DFT results

lithium antimonide (LiSb2) (No. 63) by r²SCAN+D3(BJ) (remark: doubtful: it includes the strain energy of another functional's geometry) -> heat of formation -0.2 eV/atom
zirconium silver antimonide (Zr5AgSb3) (No. 193), +0.8% uniaxial strain along [11-20] by DFT-PBE -> c-axis lattice parameter 5.890 Å, crystal density 7.901 g/cc, average nearest-neighbor distance 2.917 Å, shortest Sb–X distance (X in the first shell) 2.969 Å, longest center-to-vertex distance in the Sb coordination polyhedron 3.122 Å, ⟨ε⊥⟩ -0.195 %
LiInSe2 (I4/mcm) by PW91 -> calculated Eg (direct) 1.111 eV; vs measured: LiInSe2 (Pna21): band gap = 2.83 eV (298 K)
tantalum molybdenum sulfide (TaMoS4) (No. 187), +1.5% biaxial strain in the (0001) plane by rSCAN -> average DOS within approximately ±0.2 eV of the Fermi level 0.394 states/eV per atom
barium zirconium titanium oxide (Ba2ZrTiO6) (No. 123), +3% biaxial strain in the (100) plane, other dimensions held by DFT-PBE (remark: doubtful) -> hole effective mass (harmonic mean over directions) 1.345 m_e, strain energy per atom 26.47 meV per atom
HfZrO4 (HZO) (No. 14) by MACE-MPA-0+D3(BJ) (machine-learned potential) -> structural energy difference relative to the C2/m form -6.15 meV per atom
MnTe (manganese telluride) (No. 194), -2% uniaxial strain along [11-20] by DFT-PBEsol (remark: not the ground state; doubtful) -> c-axis lattice parameter 5.699 Å, average nearest-neighbor distance 2.751 Å, shortest Te–X distance (X in the first shell) 2.751 Å, longest center-to-vertex distance in the Te coordination polyhedron 2.774 Å; vs measured: unstrained MnTe (P63/mmc): a = 4.116, c = 6.661 Å (polycrystal, 4 K, neutron powder diffraction)
GaAl2BN4 (No. 156) by DFT-PBE -> hole effective mass (harmonic mean over directions) 0.754 m_e, isotropic shear modulus μ (Hill approximation) 73.69 GPa, Young's modulus (Voigt–Reuss–Hill average) 197.6 GPa, elastic tensor component C11 292.6 GPa, elastic tensor component C12 208.2 GPa
NaLuO2 (I41/amd), +1.5% biaxial strain in the (001) plane by optB88-vdW -> strain energy per atom 4.900 meV per atom, average in-plane stress (σxx + σyy)/2 (tensile > 0) 3.918 GPa
Fe3NiO4 (Pmmm), +1% biaxial strain in the (001) plane by DFT-PBEsol -> lattice constant a 3.035 Å, b lattice parameter 4.272 Å, c-axis lattice parameter 5.869 Å, crystal density 6.334 g/cc, average nearest-neighbor distance 2.106 Å, shortest O–X distance (X in the first shell) 2.093 Å
SnSi3O8 (C2) by rigid-ion Morse (force field) -> isotropic shear modulus μ (Hill approximation) 21.65 GPa, Young's modulus (Voigt–Reuss–Hill average) 37.68 GPa
titanium chromium aluminum carbide (TiCrAlC) (No. 187), P3m1 order with 0% unlike pairs by DFT-r2SCAN -> average DOS within approximately ±0.4 eV of the Fermi level 0.524 states/eV per atom